## intermetallic MnAl, (100)-oriented slab, about 8 Å thick (on the ordered crystal's own axes), with Ga for the outermost Al
HSE06 hybrid DFT results
computed E_g: 0.00 eV

## ZrSi2C3 (Cm)
DFT (PBEsol) results
shear modulus (VRH average): 57.58 GPa
aggregate Young's modulus Y (VRH): 156.7 GPa
ν (Hill average): 0.360
longitudinal sound velocity v_l (polycrystalline): 7.917 km/s
polycrystalline transverse sound velocity: 3.700 km/s
elastic-constant Debye temperature T_D: 540.7 K

## orthorhombic strontium tin oxide Sr₂SnO₄ (Cmce), O-site P (P_O) (4-fold site), 1 in 16
DD-r2SCANH results
remark: doubtful
computed widest band gap in the vicinity of the Fermi level: 2.499 eV
experiment: undoped Sr2SnO4 (Cmce): optical gap 4.6 eV (roughly, at an unstated temperature, by optical absorption)

## ZrAuCu (P-6m2), (11-20) surface, 11.2 Å film
r2SCAN meta-GGA results
DOS near E_F (about ±0.2 eV): 0.881 states/eV per atom

## tetragonal intermetallic AgCu₅Zn₄ (P4/mmm), (101) facet, 11.4 Å film
DFT-LDA results
remark: doubtful: the k-mesh, or the interpolation on it, may be too coarse
DOS near E_F (about ±0.2 eV): 0.254 states/eV per atom

## tetragonal ordered In₀.₅Ga₀.₂₅Al₀.₂₅Te (I4̄2m), (100) facet, 16.6 Å film
N12 results
remark: doubtful: the cells may differ in a second way, such as a distortion that only some of them made, so their differences needn't come from the stated change
computed minimum direct band gap: 0.371 eV

## VSnS2Se2 (Cm)
HSEsol results
maximum spin magnetic moment on a single atom: 1.296 Bohr magnetons

## hexagonal intermetallic YCu₃Al₂ (P6/mmm), neutral Cu-on-Al antisite (Cu_Al), 36-atom cell, from the pure elements
PET-MAD-S 1.6 (machine-learned potential) results
defect formation energy: 0.57 eV